Crystal	Space group	Case	Functional	Remark	Result	observed
triclinic Y2CuS2Te2O14	P-1, no. 2	-	HISS	-	calculated highest occupied to lowest unoccupied eigenvalue gap 5.191 eV; maximum site-projected spin moment 0.798 Bohr magnetons	-
trigonal Rb2LiRhBr6	P-3m1, no. 164	-	TM	doubtful: it includes the strain energy of another functional's geometry	ΔEf -1.42 eV/atom	-
orthorhombic WMo	Amm2, no. 38	neutral Mo vacancy (V_Mo) (site 1 of 3), cell size N_atoms = 36	r2SCAN	doubtful	near-Fermi-level density of states (DOS, window half-width ≈ 0.4 eV) 0.507 states/eV per atom	-
tetragonal Ag2InGaTe4	I-42m, no. 121	-	HISS	-	calculated bandgap 0.90 eV	AgGa0.5In0.5Te2 (alloy, I-42d): band gap 1.14 eV (film, optical absorption)
monoclinic Y6N5F	C2/m, no. 12	-	r2SCAN	-	ΔEf -2.13 eV/atom	-
MoNiCu2	P4mm	(110) surface, 9.1 Å film	r2SCAN+rVV10	-	electron work function 4.51 eV	-
monoclinic NiV2Se6	C2/m, no. 12	Sn substituting for vanadium (Sn_V), 1 out of 6	PET-MAD-S 1.6 (machine-learned potential)	doubtful: it includes the strain energy of another functional's geometry	substitution energy E_sub 2.95 eV	-
Fe4PtNi	-	slab model of the (110) surface, around 8 Å in thickness, indices relative to the ordered structure's axes, outermost Fe exchanged for Co	HSE06	-	near-Fermi-level density of states (DOS, window half-width ≈ 0.2 eV) 0.277 states/eV per atom; spin polarization P close to the Fermi level -36.21 %; maximum site-projected spin moment 3.303 Bohr magnetons	-
monoclinic NiTi	-	(001)-oriented surface, 13.9 Å thick	HSE12s	-	electron work function 4.12 eV	-
trigonal ZrPt2Se4Te2	P3m1, no. 156	neutral antisite Zr on the Pt sublattice (Zr_Pt) (next to 3 Se and 3 Te), cell size N_atoms = 36	rev-vdW-DF2	-	near-Fermi-level density of states (DOS, window half-width ≈ 0.4 eV) 0.272 states/eV per atom	-
tetragonal HfZrTi2N4	P4/mmm, no. 123	neutral Hf vacancy (V_Hf), cell size N_atoms = 32	r2SCAN+SOC	-	near-Fermi-level density of states (DOS, window half-width ≈ 0.4 eV) 0.344 states/eV per atom	-
trigonal YGa3Al2	P-3m1, no. 164	-	MACE-MPA-0 (machine-learned potential)	-	ΔEf -0.31 eV/atom	-
trigonal SrCaZn2Si2	P-3m1, no. 164	(11-20)-oriented surface, 6.3 Å thick	HISS	doubtful: it includes the strain energy of another functional's geometry	γ_surf 1.20 J m-2	-
orthorhombic In3Al2N2P3	Imm2, no. 44	(010)-oriented surface, 5.8 Å thick	HSE06	-	calculated min. direct gap 0.915 eV	-
triclinic BaI4	P-1, no. 2	(100)-oriented surface, 11.5 Å thick	HLE17	-	electron affinity (EA) 5.80 eV	-
NiCuAl3	-	(11-20) film, about 8 Å thick, with In for the outermost Al	HSE06	-	electron work function 4.15 eV	-